DFT results

Mg2HgZnSe4 (R3m) by r2SCAN → directionally averaged hole effective mass (harmonic mean) 0.324 m_0
orthorhombic Li5MnPt6 (Immm, orthorhombic) by SevenNet-0 (machine-learned potential) (remark: not the ground state) → formation enthalpy -0.55 eV per atom
cubic TaMoNiAl (F-43m, cubic) by r2SCAN+rVV10 → V/N 14.6 Å³ per atom
tetragonal ZrNiZnSi2 (I-4m2, tetragonal) by HSE06 (remark: without LO-TO splitting) → highest phonon wavenumber at q = 0 (without LO–TO splitting) 529 cm^-1
triclinic SrAg2SnS3Se (P1, triclinic), -0.75% uniaxial strain along [010] by r2SCAN → V/N 24.8 Å³ per atom
triclinic C6Al2Cl10N2S4 (P-1, triclinic), -2% uniaxial strain along [001] by HSE06+D3 → calculated minimum direct energy gap 1.491 eV
monoclinic InGaAl3Sb5 (Cm, monoclinic) by r2SCAN → lattice constant a 22.94 Å, unit cell dimension b 4.417 Å, c lattice constant 6.247 Å, calculated density 4.768 g/cm^3, mean NN distance 2.683 Å, lattice parameter β (conventional cell) 105.8 °
monoclinic GaNbO4 (gallium orthoniobate) (C2/m, monoclinic), +4.5% biaxial strain in the (001) plane by r2SCAN → lattice constant a 13.08 Å, unit cell dimension b 3.967 Å, c lattice constant 6.463 Å, calculated density 4.735 g/cm^3, mean NN distance 1.898 Å, shortest bond length from Nb to its first coordination sphere 1.802 Å [experiment: GaNbO4 (C2/m): a = 12.66, b = 3.792, c = 6.615 Å (diffraction, on the paper's own axes)]